{"formula": "(100)-oriented AlB2PAs2 surface", "sg": "Imm2", "case": "5.3 Å thick film", "xc": "hybrid DFT (HSE06)", "calculated lowest direct bandgap [eV]": 0.559}
{"formula": "Pb4CdS5", "sg": "Immm", "case": "(100) surface, 8.2 Å film", "xc": "r2SCAN+SOC", "remark": "doubtful: it includes the strain energy of another functional's geometry", "E_surf [J/m^2]": 0.31}
{"formula": "Nb3WMo2", "sg": "Cm", "xc": "r2SCAN+SOC", "remark": "doubtful: it includes the strain energy of another functional's geometry", "heat of formation [eV/atom]": -0.10}
{"formula": "Sr2CaNAs", "sg": "Imma", "case": "S dopant on an As site, 1 out of 6", "xc": "DFT (r2SCAN)", "length of lattice vector a [Å]": 7.210, "b [Å]": 9.385, "cell parameter along the c axis [Å]": 7.250, "average distance from the impurity site to the 11 nearest atoms [Å]": 3.493, "volumetric strain based on volume per atom [%]": -0.243}
{"formula": "Fe3O4", "sg": "I41/amd", "case": "Sn dopant on a Fe site (4-fold site), 1 out of 12", "xc": "DFT (PBEsol)", "remark": "doubtful: the cells may be in different spin or electronic states, so their differences needn't come from the stated change", "N(E) within ~0.4 eV of E_F [states/eV per atom]": 0.834, "spin polarization P close to the Fermi level [%]": -36.78, "net spin magnetic moment per cell [μB]": 48.86, "highest spin moment of any atom [μB]": 3.719}
{"formula": "Nb2AlW12", "sg": "I4/m", "xc": "SevenNet-l3i5 (machine-learned potential)", "mean atomic volume [Å³ per atom]": 16.3}
{"formula": "Zr6FeAs2", "sg": "P31m", "xc": "DFT (r2SCAN)", "N(E) within ~0.4 eV of E_F [states/eV per atom]": 0.868}
{"formula": "TiVWSi6", "sg": "P2", "case": "neutral Ti monovacancy, 36-atom cell, μ_i = μ_i(pure element)", "xc": "hybrid DFT (HSE06)", "remark": "doubtful: it includes the strain energy of another functional's geometry", "E_f [eV]": 3.62}
{"formula": "alpha-Pt2Si", "xc": "hybrid DFT (HSE06)", "mean atomic volume [Å³ per atom]": 15.3, "expt.": "volume = 15.49 Å³/atom (diffraction)"}
{"formula": "SrMnF5", "sg": "C2/c", "xc": "hybrid DFT (HSE06)", "remark": "not the ground state", "calculated energy gap between occupied and unoccupied states [eV]": 3.318, "highest spin moment of any atom [μB]": 3.445}
{"formula": "Sr2FeNbO6", "sg": "P21/c", "xc": "r2SCAN+rVV10", "remark": "not the ground state", "highest spin moment of any atom [μB]": 4.063}
{"formula": "Zr2PtGe", "sg": "P21/m", "case": "(010) surface, 3.9 Å film", "xc": "HISS+SOC", "remark": "doubtful: it includes the strain energy of another functional's geometry", "E_surf [J/m^2]": 2.05}
{"formula": "Ti3B4", "sg": "C2/m", "case": "Ga substituting for B (3-fold site), 1 in 20", "xc": "DFT (PBEsol)", "substitutional energy [eV]": 3.40}
{"formula": "CsRbAgSb", "sg": "P21/m", "case": "neutral Sb monovacancy, 32-atom cell, μ_i = μ_i(pure element)", "xc": "hybrid DFT (HSE06)", "remark": "doubtful: it includes the strain energy of another functional's geometry", "E_f [eV]": 3.19}
{"formula": "SrAl2Te4", "sg": "I422", "xc": "hybrid DFT (HSE06)", "calculated lowest direct bandgap [eV]": 2.337}
{"formula": "Sn2GeSi", "sg": "Pm", "case": "Bi substituting for Sn (site 4 of 6), 1 in 12", "xc": "r2SCAN+D3(BJ)", "substitutional energy [eV]": 0.83}
{"formula": "Sc3Zr2N4", "sg": "R-3m", "xc": "DFT (r2SCAN)", "length of lattice vector a [Å]": 3.219, "cell parameter along the c axis [Å]": 39.64, "crystallographic density D_x [g/cm³]": 5.229, "mean nearest-neighbour (NN) spacing [Å]": 2.243, "shortest nearest-neighbor distance [Å]": 2.207}
{"formula": "TaNbAgS4", "case": "2D slab", "xc": "optB86b-vdW", "remark": "doubtful", "electron work function [eV]": 5.90}
{"formula": "TaGaOBr3Cl", "sg": "P1", "xc": "SevenNet-l3i5 (machine-learned potential)", "remark": "doubtful: it includes the strain energy of another functional's geometry", "heat of formation [eV/atom]": -1.34}
{"formula": "Ti3V2Al", "sg": "Cmmm", "xc": "DFT (r2SCAN)", "Debye temperature derived from elastic moduli [K]": 369.1}
{"formula": "GaAl7As4Sb4", "sg": "R3", "xc": "LMBJ", "calculated largest spacing between adjacent energy levels near the Fermi level [eV]": 0.521, "calculated energy gap between occupied and unoccupied states [eV]": 0.521}
{"formula": "(100)-oriented SrRuP surface", "sg": "P4/nmm", "case": "4.0 Å thick film", "xc": "hybrid DFT (HSE06)", "remark": "doubtful: it includes the strain energy of another functional's geometry", "E_surf [J/m^2]": 1.20}
{"formula": "ordered In0.625Ga0.375P0.5As0.5", "sg": "P3m1", "case": "Sn dopant on an In site (site 3 of 5), 1 out of 15", "xc": "PBEsol+D3(BJ)", "calculated energy gap between occupied and unoccupied states [eV]": 0.000}
{"formula": "WAs2", "sg": "C2/m", "case": "Sn dopant on a W site, 25% Sn substitution", "xc": "DFT (PBEsol)", "N(E) within ~0.4 eV of E_F [states/eV per atom]": 0.406}